DFT (LDA) gives Ge incorporated on the Ta sublattice (Ge_Ta) in 2H-TaSe2 (substitution level 1/8) (remark: doubtful: it includes the strain energy of another functional's geometry) an energy of substitution of 3.55 eV. hybrid DFT (HSE06) gives monoclinic Tl6SePo2(1 0 0) (C2/m, no. 12) (8.9 Å thin film) (remark: doubtful: it includes the strain energy of another functional's geometry) a surface formation energy of 0.11 J m⁻². DFT (PBEsol) gives tetragonal Ta3Nb5(1 1 0) (P4/mmm, no. 123) (6.9 Å thin film) an E_vac − E_F of 4.73 eV. DFT (r2SCAN) predicts that Hf2N (Pnnm) has an enthalpy of formation of -1.36 eV/atom. TM predicts that a neutral missing Pd atom (V_Pd) in tetragonal LaPdGaN (P4/nmm, no. 129) (32-atom supercell, referenced to the pure elements) (remark: doubtful: it includes the strain energy of another functional's geometry) has a ΔE_f of 2.20 eV. DFT (PBEsol) gives tetragonal TaNi4Al5(1 1 0) (P4/mmm, no. 123) (8.0 Å thin film) (remark: doubtful) a density of states N(E) averaged over approximately E_F ± 0.2 eV of 0.597 states/eV per atom. hybrid DFT (HSE06) gives rhombohedral BaZrO3(10-10) (R-3c, no. 167) (5.1 Å thin film) a calculated smallest direct gap of 4.210 eV. In the lab, bulk BaZrO3 (cubic perovskite, Pm-3m) shows a smallest direct gap of 4.89 eV (UV-visible transmittance). HSE03 gives tetragonal CaAg2GeSi(1 0 0) (I4mm, no. 107) (8.5 Å thin film) a calculated VBM–CBM gap of 0.00 eV. DFT (r2SCAN) gives orthorhombic Fe6Ni8AlGa (Cmmm, no. 65) a volume per atom of 11.4 Å3/atom. r2SCAN+D3(BJ) predicts that monoclinic Au2AlGaGe2Se8 (C2, no. 5) (remark: doubtful: it includes the strain energy of another functional's geometry) has an enthalpy of formation of -0.41 eV/atom. hybrid DFT (HSE06) gives tetragonal CoPd2Al3 (P4/mmm, no. 123) (remark: doubtful: it includes the strain energy of another functional's geometry) an enthalpy of formation of -0.86 eV/atom. rVV10 predicts that a neutral native O interstitial (O_i) in tetragonal WOI3 (P4_2/mnm, no. 136) (supercell of 40 atoms) has a density of states N(E) averaged over approximately E_F ± 0.4 eV of 0.604 states/eV per atom. DSH predicts that Au substituting for Ge in GeClBr (Pmn21) (1 in 8) (remark: doubtful) has a M_tot per cell of 0.000 Bohr magnetons and a highest spin moment of any atom of 0.000 Bohr magnetons. DFT (r2SCAN) gives a neutral missing Pd atom (V_Pd) in tetragonal SrPdMnGe2 (I-4m2, no. 119) (supercell of 25 atoms) a mean outward relaxation of the nearest neighbours around the defect of -0.036 Å and a maximum displacement of a host atom from its unrelaxed position of 0.058 Å. hybrid DFT (HSE06) predicts that hexagonal LaRhGa(11-20) (P6_3/mmc, no. 194) (4.4 Å thin film) (remark: doubtful) has a density of states N(E) averaged over approximately E_F ± 0.2 eV of 0.506 states/eV per atom. DFT (LDA) gives Ga incorporated on the Zn sublattice (Ga_Zn) in a sheet of ZnIn2Se4 (substitution level 1/4) (remark: doubtful: it includes the strain energy of another functional's geometry) an energy of substitution of -0.48 eV.